Task: estimate the r2SCAN+D4 result for the (110) surface of BeCu [Pm-3m] (9.4 Å film) (remark: doubtful: it includes the strain energy of another functional's geometry).
Answer: E_surf 2.18 J/m^2

Task: estimate the r²SCAN result for a neutral missing Si atom (8-fold site) in ZrPtSi2 [No. 11] (32-atom supercell, elemental reference states).
Answer: energy of formation 1.55 eV

Q: What does HSE give for the In2GaP2As(010) surface [No. 8] (t_film = 6.1 Å)?
A: The electron affinity is 4.42 eV.

Q: What does r2SCAN+D3(BJ) give for LiSiGeAs3 [No. 9] (remark: doubtful: it includes the strain energy of another functional's geometry)?
A: The formation energy is -0.23 eV per atom.

Task: estimate the PET-OMat-S (machine-learned potential) result for the MgMnP(100) surface [No. 129] (t_film = 3.7 Å).
Answer: E_surf 1.18 J/m^2

Experimentally, Mg0.25Zn0.75O (alloy, wurtzite, P63mc) has a band gap of 3.8 eV (film, 300 K, optical absorption).
Task: estimate the DD-r2SCANH result for Ni substituting for Zn (site 2 of 2) in MgZn3O4 [No. 12] (doped with 8.33% nickel).
Answer: calculated widest band gap in the vicinity of the Fermi level 3.586 eV, calculated energy separation between the highest filled and lowest empty states 3.586 eV, total spin magnetic moment of the cell 2 Bohr magnetons and maximum site-projected spin moment 1.786 Bohr magnetons

Task: estimate the vdW-DF3-opt1 result for the (11-20) surface of CsZnAs [P-6m2] (4.2 Å film).
Answer: electron affinity 1.85 eV

Task: estimate the DFT-LDA result for In3N2P [No. 9].
Answer: calculated energy separation between the highest filled and lowest empty states 0.000 eV

Task: estimate the r²SCAN result for the BeZnS2(010) surface [No. 8] (t_film = 7.2 Å).
Answer: E_surf 0.56 J/m^2

Task: estimate the r²SCAN result for Zr5ScNbRh5 [No. 1] (closely spaced impurity pair).
Answer: DOS near EF (about ±0.4 eV) 0.668 states/eV per atom and pair interaction energy E_int (negative values indicate attraction) -0.121 eV

Task: estimate the r2SCAN+rVV10 result for CoS2Cl2 [No. 12].
Answer: formation energy -0.65 eV per atom

Q: What does BLYP give for the TiVWMn(110) surface [No. 216] (t_film = 10.6 Å) (remark: doubtful: it includes the strain energy of another functional's geometry)?
A: The E_surf is 1.93 J/m^2.

Q: What does r²SCAN give for a neutral Mg vacancy in MgCdSTe [I212121] (32-atom cell) (remark: doubtful)?
A: The total spin magnetic moment of the cell is 0.373 Bohr magnetons and the maximum site-projected spin moment is 0.127 Bohr magnetons.

Q: What does HISS give for the AgZn2AlSe4(100) surface [No. 121] (t_film = 5.8 Å) (remark: doubtful: it includes the strain energy of another functional's geometry)?
A: The E_surf is 0.61 J/m^2.

Q: What does r²SCAN give for YbCuAs2 [No. 129] (remark: doubtful)?
A: The DOS near EF (about ±0.4 eV) is 2.185 states/eV per atom.

Q: What does r²SCAN give for Ir substituting for Rh in Fe4RhNi3 [Pmma] (1 in 4)?
A: The lattice parameter a is 8.382 Å, the b-axis length is 5.190 Å, the unit-cell parameter c is 4.351 Å and the volumetric strain based on volume per atom is 0.100 %.

Q: What does BEEF-vdW give for La5Ru2 [No. 2]?
A: The DOS near EF (about ±0.4 eV) is 1.035 states/eV per atom.

Task: estimate the HSE result for the BaIrPdIn2(100) surface [No. 129] (t_film = 9.3 Å) (remark: doubtful: it includes the strain energy of another functional's geometry).
Answer: E_surf 0.76 J/m^2

Q: What does HSE give for the In2Ga2N3As(010) surface [No. 8] (t_film = 8.5 Å) (remark: doubtful: it includes the strain energy of another functional's geometry)?
A: The E_surf is 0.46 J/m^2.

Q: What does HSE give for Cd substituting for Pb (14-fold site) in Li8Pb3 [No. 12] (1 out of 9)?
A: The substitution energy E_sub is 0.57 eV.

Task: estimate the LC-ωPBE result for Te substituting for S (site 2 of 3) in V5S8 [No. 12] (1 out of 16).
Answer: calculated widest band gap in the vicinity of the Fermi level 4.995 eV, calculated energy separation between the highest filled and lowest empty states 4.995 eV, total spin magnetic moment of the cell 18 Bohr magnetons and maximum site-projected spin moment 1.926 Bohr magnetons

Task: estimate the r2SCAN+rVV10 result for Zr substituting for Ti (site 2 of 3) in Ti5Al2N3 [No. 166] (1 out of 20).
Answer: substitution energy E_sub 0.56 eV

Task: estimate the GGA-PBEsol result for the PbSn2Te3(100) surface [No. 71] (t_film = 4.5 Å).
Answer: electron affinity 3.74 eV

Task: estimate the SCAN+rVV10 result for a neutral In interstitial in In7AlAs5Sb3 [No. 6] (32-atom supercell, elemental reference states) (remark: doubtful: it includes the strain energy of another functional's geometry).
Answer: energy of formation 2.22 eV

Q: What does r2SCAN+rVV10 give for the (100) surface of LaFeSi3 [I4mm] (8.3 Å film) (remark: doubtful: the cells may be in different spin or electronic states, so their differences needn't come from the stated change)?
A: The E_surf is 1.57 J/m^2.

Q: What does r²SCAN give for Al3PAs2 [No. 186]?
A: The electron band mass is 0.35 m_e.

Q: What does r2SCAN+rVV10 give for W substituting for Ta in TiTaRuCo [No. 47] (1 out of 8)?
A: The DOS near EF (about ±0.4 eV) is 0.496 states/eV per atom, the spin polarization near the Fermi level is 42.98 %, the total spin magnetic moment of the cell is 14.43 Bohr magnetons and the maximum site-projected spin moment is 1.643 Bohr magnetons.

Q: What does PET-MAD-S 1.6 (machine-learned potential) give for the CsAlTe2(100) surface [No. 140] (t_film = 13.5 Å)?
A: The E_surf is 0.19 J/m^2.

Task: estimate the PET-MAD-S 1.6 (machine-learned potential) result for Sc2Ir3Ga [No. 164].
Answer: bulk modulus 188 GPa

Q: What does GGA-PBEsol give for the (010) surface of Bi3AsSe3 [P21/m] (10.5 Å film)?
A: The E_surf is 0.49 J/m^2.

Task: estimate the r²SCAN result for Sn substituting for In in La2InBi5 [No. 65] (1 out of 4).
Answer: lattice parameter a 9.731 Å, b-axis length 9.926 Å, unit-cell parameter c 5.108 Å, ⟨d⟩ from the doped site to its 12 NNs 3.518 Å and volumetric strain based on volume per atom 0.018 %

Q: What does HSE give for Li3SrTa4O12 [Im-3]?
A: The DOS near EF (about ±0.4 eV) is 0.124 states/eV per atom.